First-principles data

According to GGA-PBEsol, the (110) surface of MgO (space group Fm-3m) (13.4 Å film) has an ionisation energy of 4.67 eV. Experiment gives MgO (Fm-3m) an ionisation energy of 9.1 eV (UPS).
At the DFT-LDA level, an ultrathin sheet of alpha-germanium selenide (space group Pnma) (3 layers thick) shows an ionisation energy of 4.85 eV. When GeSe (orthorhombic layered, Pnma) is measured, the ionisation energy is 5.48 eV (XPS).
At the PBEsol+D3 level, trigonal ordered In0.5Ga0.5Sb (11-20) (space group P3m1) (slab thickness = 4.5 Å) shows an ionisation energy of 5.12 eV.
At the PBE+D3(BJ) level, an ultrathin sheet of chloromagnesite (magnesium chloride) (2 layers thick) shows an ionisation energy of 8.19 eV.
At the GGA-PBEsol level, the (11-20) surface of In4GaP5 (space group R3m) (6.1 Å film) shows an ionisation energy of 5.26 eV.
At the DFT-LDA level, rhombohedral lithium niobium sulfide LiNbS3 (11-20) (space group R3c) (slab thickness = 12.6 Å) shows an ionisation energy of 6.18 eV.
At the r2SCAN meta-GGA level, rhombohedral B2AsSb (11-20) (space group R3m) (slab thickness = 7.1 Å) shows an ionisation energy of 5.15 eV.
According to GGA-PBE, sphalerite zinc telluride (110) (slab thickness = 4.4 Å) has an ionisation energy of 5.40 eV. Measurements on it find an ionisation energy of 5.75 eV ((110) face).
According to r2SCAN+rVV10, a sheet of SnBiSbS4 (space group R3m) (2 layers) (remark: doubtful) has an ionisation energy of 6.03 eV.
According to DFT-LDA, rock-salt tin telluride (110) (space group Fm-3m) (slab thickness = 13.6 Å) has an ionisation energy of 4.68 eV.
At the PBE+D4 level, the (110) surface of beta-cristobalite SiO2 (space group I-42d) (7.1 Å film) shows an ionisation energy of 8.33 eV. Experimentally, SiO2 (amorphous) has an ionisation energy of 9.4 eV.
At the DFT-LDA level, an ultrathin sheet of romarchite (tin monoxide) (3 layers thick) shows an ionisation energy of 4.34 eV. Experimentally, SnO (P4/nmm) has an ionisation energy of 4.65 eV (film, p-type, measured in air, photoelectron spectroscopy in air).
At the HSE06 hybrid DFT level, the (11-20) surface of Mg2AsCl (space group R3m) (6.5 Å film) shows an ionisation energy of 5.03 eV.
According to GGA-PBE, LiNbO3-type lithium tantalate (11-20) (slab thickness = 5.1 Å) has an ionisation energy of 6.31 eV.
At the HSE06@PBE level, hexagonal strontium gallium nitride Sr3GaN3 (0001) (space group P63/m) (slab thickness = 13.4 Å) shows an ionisation energy of 4.17 eV.
According to PBE+D3(BJ), orthorhombic ordered Sn0.5Ge0.5O2 (100) (space group Pmn21) (slab thickness = 9.3 Å) has an ionisation energy of 6.70 eV.
At the revTPSS level, tetragonal yttrium scandium indium nitride YSc2In2N5 (110) (space group I4mm) (slab thickness = 7.0 Å) shows an ionisation energy of 3.81 eV.
At the AM05 level, rhombohedral GaBNP (11-20) (space group R3m) (slab thickness = 9.6 Å) shows an ionisation energy of 5.02 eV.
According to GGA-PBEsol, nitrogen-site silicon (Si_N) in a sheet of boron nitride (1 of 16 replaced) (remark: doubtful) has an ionisation energy of 5.33 eV.
At the PBE+D3 level, an ultrathin sheet of orthorhombic tin zinc oxide Sn3ZnO4 (space group Amm2) (layer count 1) (remark: doubtful) shows an ionisation energy of 5.13 eV.
According to r2SCAN+D4, an ultrathin sheet of rhombohedral ordered In0.5Ga0.5S0.5Se0.5 (space group R3m) (layer count 1) (remark: doubtful) has an ionisation energy of 6.20 eV.
According to MS2, an ultrathin sheet of PbSb2Te4 has an ionisation energy of 5.08 eV.
At the GGA-PBEsol level, the (100) surface of In5PAs4 (space group I-4m2) (8.6 Å film) shows an ionisation energy of 4.96 eV.
According to DFT-LDA, tetragonal ordered Sc0.5Al0.5N (110) (space group P4/mmm) (slab thickness = 8.5 Å) has an ionisation energy of 3.86 eV.
According to DFT-LDA, orthorhombic yttrium aluminum nitride YAl2N3 (110) (space group Cmc21) (slab thickness = 10.0 Å) has an ionisation energy of 4.04 eV.
At the GGA-PBEsol level, the (100) surface of Si2C (space group Imm2) (9.7 Å film) shows an ionisation energy of 5.27 eV.
At the DFT-LDA level, zinc-blende indium phosphide (110) (slab thickness = 4.2 Å) shows an ionisation energy of 5.54 eV. Measurements on it find an ionisation energy of 5.69 eV ((110) face, photothreshold).
At the HSE06@PBE level, trigonal ordered Ga0.5Al0.5N (11-20) (space group P3m1) (slab thickness = 7.9 Å) shows an ionisation energy of 6.59 eV.
According to DFT-LDA, an ultrathin sheet of monoclinic Sb3GaSe4Te2 (space group Cm) (layer count 1) (remark: doubtful) has an ionisation energy of 4.93 eV.
At the HSE06@PBE level, c-silicon (001) (H-terminated 20.4 Å slab) shows an ionisation energy of 5.13 eV.
According to PBE0@PBE, orthorhombic tantalum pentoxide (110) (space group Cmmm) (slab thickness = 11.0 Å) has an ionisation energy of 8.11 eV.
At the GGA-PBE level, a sheet of γ-GaSe (space group R3m) (1 layer) shows an ionisation energy of 5.84 eV. In experiments on GaSe (phase not stated), the ionisation energy is 5.4 eV.